When BaSrHfTiO6 [F-43m] is calculated with PBE, the G_Hill is 99.91 GPa, the E_VRH is 248.9 GPa, the Γ-point frequency of the computational cell's topmost phonon branch is 789.2 cm^-1, the Poisson's ratio (Voigt–Reuss–Hill average) is 0.246, the vL (polycrystal) is 6.637 km/s and the transverse acoustic velocity vT in polycrystalline form is 3.853 km/s.
When C substituting for N (site 2 of 6) in Ga5AlN6 [P3m1] (1 in 24) is calculated with PBEsol, the ΔE_sub is 3.62 eV.
When a sheet of Na2ReBr6 is calculated with r²SCAN, the maximum spin magnetic moment on a single atom is 2.518 Bohr magnetons.
When the (100) surface of stishovite (silica) [P42/mnm, tetragonal] (6.4 Å slab) is calculated with HSE06@PBE, the theoretical band gap is 6.46 eV. When bulk SiO2 (P42/mnm) is measured, the optical gap is 8.75 eV (single crystal, 290 K, optical absorption threshold).
When orthorhombic As1 In3 Sb2 (010) [Imm2, orthorhombic] (13.5 Å slab) is calculated with PBE+D4, the E_vac − E_CBM is 4.19 eV.
When the (111) surface of Cu2O [Pn-3m] (4.9 Å film) is calculated with PBE, the E_vac − E_VBM is 5.22 eV. When it is measured, the ionisation energy is 5.78 eV ((111) face, 90 K, 6 eV laser photoemission).
When orthorhombic PbGe3 (lead germanide) [Cmcm, orthorhombic] is calculated with PBEsol, the cell volume per atom is 27.4 Å³ per atom.
We ran PBE on P substituting for C in Nb3CN2 [P-6m2] (1 in 4) (remark: doubtful: it includes the strain energy of another functional's geometry) and found that its ΔE_sub is 0.48 eV.
We ran PBEsol on cubic YTh3N4 (yttrium thorium nitride) [Pm-3m, cubic] and found that its density of states within about 0.4 eV of the Fermi energy is 0.376 states/eV per atom, its G_Hill is 97.47 GPa, its E_VRH is 249.2 GPa, its Γ-point frequency of the computational cell's topmost phonon branch is 373.5 cm^-1, its Poisson's ratio (Voigt–Reuss–Hill average) is 0.278 and its vL (polycrystal) is 5.444 km/s.
We ran PBE on trigonal C1 N2 Zr3 [P-3m1, trigonal] and found that its density of states within about 0.2 eV of the Fermi energy is 0.296 states/eV per atom.
We ran PBE+D3 on the (010) surface of demicheleite-(I) (bismuth sulfoiodide) (8.3 Å slab) and found that its E_vac − E_CBM is 3.66 eV. Experimentally, BiSI (Pnma) has an electron affinity of 4.3 eV (film, nanostructure, UPS ionisation energy minus optical gap).
When monoclinic As1 Ga2 In2 P2 Sb1 [Cm, monoclinic] is calculated with WC, the cell volume per atom is 26.0 Å³ per atom.